Calculated properties

crystal & symmetry & case & functional & remark & result & measured \\
\hline
Al2AsSb & Cm & Cm configuration, 61% heteroatomic pairs & GGA-PBE & - & hole mass (harmonic mean over directions) 0.189 m_e & - \\
GeZnO2 & P4/nmm & - & rev-vdW-DF2 & - & density of states within about 0.2 eV of the Fermi level 0.147 states/eV per atom & - \\
Co & Fm-3m & (001) biaxial strain, ε = -2.4% & GGA-PBEsol & - & net magnetic moment 1.59 μB per atom & unstrained Co (fcc, Fm-3m): saturation moment per atom 1.7 μB (approximate value) \\
TiSSe & - & sheet & r²SCAN & doubtful: it includes the strain energy of another functional's geometry & formation energy -1.39 eV per atom & - \\
dolomite C2CaMgO6 & R-3 & - & r²SCAN & doubtful & hole mass (harmonic mean over directions) 4.125 m_e & - \\
Ag2CuSn intermetallic & Pmm2 & (001) biaxial strain, ε = +1.6% & GGA-PBE & - & volume 18.5 Å³ per atom & - \\
cobalt germanide (CoGe2) & Cmce & P = 4 GPa & GGA-PBEsol & - & lattice constant a 10.69 Å; lattice constant b 5.551 Å; lattice constant c 5.552 Å; density 8.238 g/cm³; mean distance to the nearest neighbour 2.423 Å; shortest distance from Ge to its first shell of neighbours 2.418 Å & CoGe2 (face-centered orthorhombic) at ambient pressure: density 7.5 g/cm³ \\
rock-salt OSr & - & - & r²SCAN & - & formation energy -3.01 eV per atom & formation enthalpy -592 kJ/mol, or -3.068 eV/atom (298 K, Kubaschewski thermochemical tables) \\
Ge2SnTe3 & P-3m1 & - & PET-OMat-S (machine-learned potential) & - & volume 28.9 Å³ per atom & - \\
hexagonal GaN & - & - & PW91 & doubtful: it includes the strain energy of another functional's geometry & formation energy -0.42 eV per atom & formation enthalpy -37.7 kcal/mol, or -0.817 eV/atom (standard heat of formation extracted from N2 equilibrium pressure curve, equilibrium N2 pressure) \\
Li & Fm-3m & - & r2SCAN+rVV10 & - & density of states within about 0.2 eV of the Fermi level 0.458 states/eV per atom; mean Fermi velocity 8.767 10⁵ m/s; Drude plasma energy (mean over directions) 6.901 eV; resistivity times mean free path, ρλ (mean over directions) 9.578 10⁻¹⁶ Ω m² & Li (Im-3m): plasma energy 6.4 eV (Drude fit to optical data) \\
NbCo2Al intermetallic & P4/mmm & - & GGA-PBE & - & volume 12.8 Å³ per atom & - \\
ClNPd2 & P4_2 & - & HSE & - & calculated band gap 0.00 eV & - \\
MnBi & P63/mmc & at 1.5 GPa & revTPSS & - & density of states within about 0.2 eV of the Fermi level 0.440 states/eV per atom; mean Fermi velocity 6.052 10⁵ m/s; spin polarisation near the Fermi level 8.03 %; largest spin moment on one atom 3.449 μB & MnBi (P63/mmc) at ambient pressure: ordered moment 3.9 μB (single crystal, for Mn, 5 K, single-crystal neutron diffraction) \\
cobalt zirconium tantalum oxide (CoZrTa2O8) & P2 & - & r²SCAN & - & largest spin moment on one atom 2.710 μB & - \\
hexagonal Laves phase Fe2Hf & - & +2.25% [0001] uniaxial strain, lateral dimensions fixed & GGA-PBE & - & mean distance to the nearest neighbour 2.607 Å; shortest distance from Fe to its first shell of neighbours 2.447 Å; longest distance from Fe to its first shell of neighbours 2.505 Å & - \\
Ta3Ga & Pm-3n & - & BLYP & - & density of states within about 0.2 eV of the Fermi level 1.480 states/eV per atom & - \\
Fe3Co2Mn intermetallic & P-3m1 & fixed Fe3Co2Pt cell & GGA-PBEsol & - & calculated band gap 0.00 eV & - \\
ScAlO3 & R3 & -1% biaxial strain in the (0001) plane & LDA & doubtful & hole mass (harmonic mean over directions) 3.247 m_e & - \\
lithium barium gallium phosphide (LiBaGaP2) & I-4m2 & - & RPBE & - & formation energy -0.78 eV per atom & - \\
fcc Cu & - & - & revPBE & - & volume 12.3 Å³ per atom & volume 11.81 Å³/atom (diffraction) \\
B2NP & P-4m2 & - & MACE-MPA-0 (machine-learned potential) & doubtful: it relaxed to a cell whose proportions differ from the given one's by over 8% & lowest optical phonon at the zone centre (negative if imaginary) 314.0 cm⁻¹ & - \\
wurtzite ClCu & - & - & PBE+U & - & calculated smallest direct gap 1.733 eV & ClCu (F-43m): band gap 3.4 eV (0 K) \\
S2Se3Te3Zn8 & Pm & (001) biaxial strain, ε = -3% & GGA-PBEsol & doubtful: the gap is so narrow that the bands may be crossed or inverted & calculated band gap 0.14 eV & - \\